| Formula | Symmetry | Case | Functional | Remark | Result | measured |
|---|---|---|---|---|---|---|
| ZrNbCN | R3m | (11-20) facet, 8.0 Å film | DFT (PBEsol) | - | average nearest-neighbor distance ⟨d_NN⟩ 2.119 angstrom; film thickness (nucleus to nucleus) 6.357 angstrom; minimum distance between any two atoms 2.043 angstrom | - |
| BiSbSe2Te | R3m | nanosheet, 3 layers | DFT (PBE) | - | IP 5.2 eV | - |
| BN | - | sheet | DFT (PBE) | - | unit-cell edge length a 2.513 angstrom; thickness excluding van der Waals radii 0.000 angstrom | - |
| HfSeTe | P3m1 | sheet, 3 layers | optB86b-vdW | - | E_vac − E_F 5.0 eV | - |
| Cs4Ag3AuO4 | Fmm2 | - | HSE06@PBE | - | computed energy band gap 2.8 eV | - |
| MgZn5S4Te2 | P3m1 | - | SevenNet-l3i5 (machine-learned potential) | - | elastic tensor component C11 72.84 GPa; elastic tensor component C12 40.56 GPa; elastic tensor component C13 35.13 GPa; elastic tensor component C33 105.3 GPa; elastic tensor component C44 -5.38 GPa | - |
| GaAl4P5 | Cm | Si substituting for P (site 3 of 5), 1 in 15 | PW91 | - | computed widest gap in the density of states around E_F 1.111 eV; computed energy of the lowest unoccupied state relative to the highest occupied state 0.000 eV | - |
| La4Zr3O12 | R-3 | - | DFT (PBEsol) | - | unit-cell edge length a 5.805 angstrom; c lattice constant 26.41 angstrom; density 6.602 g/cc; average nearest-neighbor distance ⟨d_NN⟩ 2.138 angstrom; average distance from Zr to its 6 nearest neighbors 2.098 angstrom | - |
| InGa3PAs3 | Pm | Te atom occupying an As lattice site (next to 2 Ga and 2 In), 1 in 12 | DFT (PBEsol) | - | computed widest gap in the density of states around E_F 0.274 eV; computed energy of the lowest unoccupied state relative to the highest occupied state 0.000 eV | - |
| InAlO3 | C2/m | - | PBE0@PBE | - | computed energy band gap 5.0 eV | - |
| In4TeSe2S | Cm | nanosheet, 1 layer | PBE+D3(BJ) | doubtful | IP 5.5 eV | - |
| GaAlO3 | R32 | - | HSE06@PBE | - | computed energy band gap 5.9 eV | GaAlO3 (alloy, R-3c): band gap 6.45 eV (film, XPS energy-loss onset) |
| Si3GeSn2 | Imm2 | (100) facet, 6.2 Å film, hydrogen-capped | DFT (PBE) | - | IP 4.5 eV | - |
| PbSn2O3 | P21/m | nanosheet, 2 layers | r2SCAN+rVV10 | - | CBM depth below vacuum 3.0 eV | - |
| Al2Cu | Cmcm | (010) surface, 17.5 Å film | r2SCAN+D3(BJ)-ATM | - | γ_surf 1.5 J m-2 | - |
| NiO | R-3m | Fe atom occupying a Ni lattice site, 1 in 14 | DFT (PBEsol) | - | unit-cell edge length a 2.924 angstrom; c lattice constant 7.140 angstrom; average distance from the dopant site to its 6 nearest neighbors 2.077 angstrom; ΔV_atom/V_atom 0.740 % | - |
| ordered W0.5Mo0.5S2 | R3m | neutral W on the Mo site, 24-atom cell, from the pure elements | DFT (PBE) | doubtful: it includes the strain energy of another functional's geometry | formation enthalpy 0.1 eV | - |
| Nb2CS2 | R-3m | nanosheet, 2 layers | optB88-vdW | - | DOS near E_F (about ±0.2 eV) 0.312 states/eV per atom | - |
| MgSiO3 | C2/m | (100) surface, 18.8 Å film | LAK | - | IP 8.1 eV | - |
| NbWTe4 | P-6m2 | Bi atom occupying a Te lattice site (next to 3 Nb), 1 in 16 | DFT-LDA | - | DOS near E_F (about ±0.4 eV) 0.473 states/eV per atom | - |
| TiIn3O6 | R3 | - | DFT (PBE) | - | density 6.375 g/cc; average nearest-neighbor distance ⟨d_NN⟩ 2.075 angstrom; unit-cell edge length a 5.507 angstrom; c lattice constant 14.53 angstrom; average distance from In to its 6 nearest neighbors 2.253 angstrom; average distance from Ti to its 6 nearest neighbors 2.048 angstrom | - |
| ordered AlAs0.5Sb0.5 | R3m | (11-20) facet, 8.4 Å film | DFT (PBEsol) | - | CBM depth below vacuum 4.3 eV | - |
| monoclinic Cr5Te8 | C2/m | - | DFT (PBEsol) | - | unit-cell edge length a 11.89 angstrom; lattice parameter b 7.768 angstrom; c lattice constant 8.914 angstrom; density 6.862 g/cc; average nearest-neighbor distance ⟨d_NN⟩ 2.676 angstrom; conventional-cell β 131.2 deg | - |
| MnFeNi | P3m1 | (11-20) surface, 3.6 Å film | DFT (PBEsol) | doubtful | γ_surf 3.2 J m-2 | - |
| YAl2Ge2 | P-3m1 | neutral Al vacancy, 30-atom cell, from the pure elements | DFT (PBEsol) | - | formation enthalpy 0.5 eV | - |
| TaNbO5 | Pm | - | DFT (PBE) | - | unit-cell edge length a 3.866 angstrom; lattice parameter b 3.882 angstrom; c lattice constant 6.841 angstrom | - |
| ScAl2InN4 | Pmmm | - | MACE-MPA-0+D3(BJ) (machine-learned potential) | doubtful: the cell and its end members may not have kept one structure | energy of mixing ΔE_mix (reference states: Sc3InN4 and Al3InN4, both in space group Pmmm) 113.1 meV/atom | - |
| KLiTaNbO6 | F-43m | - | SevenNet-l3i5 (machine-learned potential) | - | E_form -2.5 eV/atom | - |
| NbIr3 | Pm-3m | (111) surface, 9.1 Å film | RPBE | - | DOS near E_F (about ±0.2 eV) 0.823 states/eV per atom | - |
| Ga2Al3AsSb4 | Cm | neutral As on the Al site (site 2 of 3), 30-atom cell | DFT (PBEsol) | - | mean outward displacement of first-shell atoms from the defect site 0.111 angstrom; maximum change in position of a host atom 0.173 angstrom | - |
| In2GaP2As | Imm2 | (010) facet, 18.3 Å film | DFT (r2SCAN) | - | computed lowest direct band-gap energy E_dir 1.345 eV | - |
| Ba5Sn3 | Fmmm | - | DFT (PBEsol) | - | unit-cell edge length a 12.55 angstrom; lattice parameter b 12.55 angstrom; c lattice constant 16.90 angstrom | - |